{"formula": "CsCeCdSe3", "sg": "Cmcm", "xc": "r2SCAN+D3", "calculated least direct gap [eV]": 1.09, "observed": "band gap = 2.4 eV (orthorhombic)"}
{"formula": "Cr2 Hg1 Se4", "sg": "Fd3̄m, No. 227", "xc": "LAK", "volume [Å³ per atom]": 23.8}
{"formula": "S3 Zr1", "sg": "P2₁/m, No. 11", "xc": "revPBE+D3", "remark": "the highest of several in any direction", "LO phonon at Γ [cm⁻¹]": 511}
{"formula": "KY(TeO3)2", "sg": "Pnma", "xc": "HSE06+D3", "volume [Å³ per atom]": 16.6, "observed": "volume = 17.39 Å³/atom (298 K, diffraction)"}
{"formula": "beryl (Be₃Al₂Si₆O₁₈)", "xc": "LDA", "isotropic shear modulus [GPa]": 74.5, "isotropic Young's modulus [GPa]": 197, "isotropic Poisson's ratio": 0.323, "elastic constant C11 [GPa]": 305, "elastic constant C12 [GPa]": 135, "elastic constant C13 [GPa]": 128, "observed": "shear modulus = 78.76 GPa (beryl, single crystal, 298 K, sample of density 2.724 g/cm3, Hill average from single-crystal elastic constants, ultrasonic pulse), Poisson's ratio = 0.309 (beryl, single crystal, 298 K, sample of density 2.698 g/cm3, Hill average from single-crystal elastic constants, ultrasonic pulse), C11 = 280 GPa (beryl, single crystal, adiabatic), C12 = 128.9 GPa (hexagonal, single crystal, 298 K), C13 = 118.5 GPa (hexagonal, single crystal, 298 K)"}
{"formula": "I2 Mo1", "sg": "Cmce, No. 64", "xc": "LAK", "lattice constant a [Å]": 16.417, "lattice constant b [Å]": 12.919, "lattice constant c [Å]": 12.917, "observed": "a = 15.803, b = 12.562, c = 12.562 Å (diffraction, on the paper's own axes)"}
{"formula": "paraelectric RbH₂PO₄", "sg": "I4̄2d, No. 122", "xc": "rev-vdW-DF2", "lattice constant a [Å]": 7.565, "lattice constant c [Å]": 7.255, "observed": "a = 7.608, c = 7.296 Å (298 K)"}
{"formula": "B2 CoAl", "sg": "Pm3̄m, No. 221", "xc": "RPBE", "spin moment of Co [μB]": 0.00}
{"formula": "B2 TiCo", "sg": "Pm3̄m, No. 221", "xc": "PBE", "energy of formation [eV per atom]": -0.40, "observed": "formation enthalpy = -82.6 kJ/mol (298 K, direct synthesis calorimetry)"}
{"formula": "InGaO₃ II", "xc": "HSEsol", "lattice constant a [Å]": 3.292, "lattice constant c [Å]": 11.940, "observed": "a = 3.31, c = 12.039 Å (diffraction)"}
{"formula": "tetragonal LaC₂", "sg": "I4/mmm, No. 139", "xc": "PBE", "energy of formation [eV per atom]": -0.16, "observed": "formation enthalpy = -17 kcal/mol (298 K)"}
{"formula": "AlI3", "sg": "P21/c", "xc": "MS2", "calculated least direct gap [eV]": 3.72}
{"formula": "K₂Mn(SO₄)₂·2H₂O", "sg": "P1̄, No. 2", "xc": "vdW-DF-cx", "energy of formation [eV per atom]": -1.53, "observed": "K2Mn(SO4)2(H2O)2 (phase not stated): formation enthalpy = -743.7 kcal/mol (298 K)"}
{"formula": "c-BN", "xc": "LDA", "lattice constant a [Å]": 3.581, "observed": "a = 3.62 Å (zincblende, 298 K)"}
{"formula": "Ge3 La5", "sg": "P6₃/mcm, No. 193", "xc": "r2SCAN+D4", "net moment [μB per atom]": 0.18}
{"formula": "B1 NaBr", "xc": "optB88-vdW", "energy of formation [eV per atom]": -1.68, "observed": "formation enthalpy = -361 kJ/mol (compiled standard enthalpy)"}